- Bi2O2S (Pnnm), at 8 GPa: PET-OMAD-S+D3(BJ) (machine-learned potential) volume 16 A^3/atom
- chalcopyrite MgSiP2: LDA volume 20 A^3/atom; vs lab value: volume = 20.65 Å³/atom (diffraction)
- trigonal TiNb2CN2 (P3m1, no. 156): PBEsol volume 11 A^3/atom
- tetragonal TaGe2 (I4/mmm, no. 139): BEEF-vdW volume 16 A^3/atom; vs lab value: TaGe2 (P6222): volume = 15.79 Å³/atom (diffraction)